Formula & Space group & System & Functional & Remark & Result & measured \\
\hline
ZnN6 & C2 & biaxially strained by +1.6% in the (010) plane & CHGNet 0.3.0 (machine-learned potential) & - & ΔE vs. the undeformed cell 0.404 meV/atom; ⟨σ∥⟩ (tension positive) 0.237 GPa & - \\
PbCdTe2 & P4/mmm & - & DFT (r2SCAN) & - & average volume per atom 29 Å3/atom & - \\
zinc-blende AlAs & F-43m & -3% biaxial strain in the (001) plane, other dimensions held & GW (G₀W₀@PBE) & - & calculated energy gap 1.9 eV & unstrained AlAs (F-43m): band gap 2.16 eV \\
Lu6In2O & Fm-3m & +1% biaxial strain in the (001) plane & DFT (r2SCAN) & - & average volume per atom 23 Å3/atom & - \\
InZrSc5Sn & Amm2 & - & hybrid DFT (HSE06) & - & DOS near EF (about ±0.2 eV) 1.010 states/eV per atom & - \\
C28H24N2O4S4 & P-1 & 1.5 GPa & r2SCAN+D3(BJ) & - & maximum first-shell C–neighbour separation r_max 1.479 Å & - \\
VNi2Te6 & C2/m & - & HSE12s & - & total magnetic moment per atom 0.2 Bohr magnetons per atom & - \\
Pt3Cu3Ga2 & Pmmm & cell parameters taken from Ag3Cu3Ga2 & DFT (r2SCAN) & - & DOS near EF (about ±0.2 eV) 0.258 states/eV per atom; GH 46.34 GPa; aggregate Young's modulus Y (VRH) 124.4 GPa; Poisson's ratio νH in the Hill approximation 0.342; longitudinal sound velocity vl (polycrystalline) 3.849 km/s; aggregate shear-wave velocity VS 1.885 km/s & - \\
Ti2AlC MAX phase & P6_3/mmc & +1% [0001] uniaxial strain & DFT (LDA) & - & DOS near EF (about ±0.2 eV) 0.351 states/eV per atom & - \\
Ga3Al5N7Sb & P3m1 & - & DFT (r2SCAN) & - & ΔHf -1.0 eV atom⁻¹ & - \\
TaPd8 & I4/mmm & - & PBEsol+DMFT & - & maximum long-time d-shell magnetic moment in the paramagnetic phase 0.026 μ_B; largest instantaneous d-electron local moment 0.726 μ_B; m*/m_band 1.052 & - \\
NaAlS2 & I-42d & on the lattice of AgAlS2 & hybrid DFT (HSE06) & - & average nearest-neighbor distance 2.324 Å; average distance from the Na site to its 4 nearest neighbors 2.621 Å & - \\
Au2Sn2Te3 & Cmce & - & DFT-PBEsol & - & average volume per atom 27 Å3/atom & - \\
TiNbCd8 & P4/m & on the lattice of TiNbAu8 & DFT (r2SCAN) & - & total magnetic moment per atom 0.4 Bohr magnetons per atom & - \\
Ta9Nb2 & C2/m & - & BEEF-vdW & - & calculated energy gap 0.0 eV & - \\
VMo2TaSe8 & P3m1 & -0.75% [11-20] uniaxial strain & DFT (LDA) & - & DOS near EF (about ±0.4 eV) 0.331 states/eV per atom; near-EF spin polarization -7.99 %; largest local spin magnetic moment μ_spin 0.859 μ_B & - \\
Nb6MoCu5 & Immm & - & MACE-MPA-0 (machine-learned potential) & doubtful: it relaxed to a cell whose proportions differ from the given one's by over 8% & minimum optical phonon frequency ω_min at the Γ point (imaginary modes negative) -55.78 cm⁻¹ & - \\
ZrAgZn2 & Fm-3m & - & DFT-PBEsol & - & average volume per atom 16 Å3/atom & - \\
MnNi2P & P4/mmm & - & DFT (r2SCAN) & - & ρ 7.545 g/cc; average nearest-neighbor distance 2.509 Å; a-axis lattice constant 3.548 Å; lattice parameter c 3.555 Å; average distance from the P site to its 12 nearest neighbors 2.510 Å & - \\
LaTiNi2Ge2 & P-3m1 & - & rVV10 & - & DOS near EF (about ±0.2 eV) 0.656 states/eV per atom & - \\
ZnInAsSe & R3m & - & DFT-PBEsol & - & ΔHf -0.4 eV atom⁻¹ & - \\
C20H14N2O2 & P-1 & - & rVV10 & - & ΔHf -0.2 eV atom⁻¹ & - \\
LaSb & P6_3/mmc & - & SCAN+rVV10 & - & ΔHf -1.1 eV atom⁻¹ & LaSb (NaCl type, Fm-3m): formation enthalpy -70.8 kcal/mol, or -1.54 eV/atom \\
PtNi & R-3m & ↑↓↑↓ spin stacking of (10-11) planes & DFT (r2SCAN) & - & total magnetic moment per atom 0.0 Bohr magnetons per atom & Ni0.5Pt0.5 (alloy, Fm-3m): saturation moment per atom 0.22 μB (average moment per atom) \\
KGeVCl6 & C2 & AFM ↑↑↓↓ & DFT-PBEsol & - & total magnetic moment per atom 0.0 Bohr magnetons per atom & - \\
In3Al2B3P8 & P222 & +1% biaxial strain in the (010) plane & DFT (LDA) & - & hole effective mass (harmonic mean over directions) 0.247 m_0 & - \\
AsO2 & Pmna & 4.5 GPa & r2SCAN+D4 & - & calculated energy gap 0.0 eV & - \\
NbRh2Co & P4/mmm & - & DFT (r2SCAN) & - & ΔHf -0.4 eV atom⁻¹ & - \\
GdAu2Mg & Fm-3m & - & hybrid DFT (HSE06) & - & calculated energy gap 0.0 eV & - \\
Nb2Al & I4/mmm & - & DFT-PBEsol & - & C13 112.1 GPa; C33 243.7 GPa; C44 43.59 GPa; Poisson's ratio νH in the Hill approximation 0.343; longitudinal sound velocity vl (polycrystalline) 5.819 km/s; aggregate shear-wave velocity VS 2.842 km/s & - \\
B3N2As & Fmm2 & - & HSE06+D3(BJ) & - & calculated energy gap 0.0 eV & - \\
In3GaGe4O14 & R-3m & - & hybrid DFT (HSE06) & - & ΔHf -1.7 eV atom⁻¹ & - \\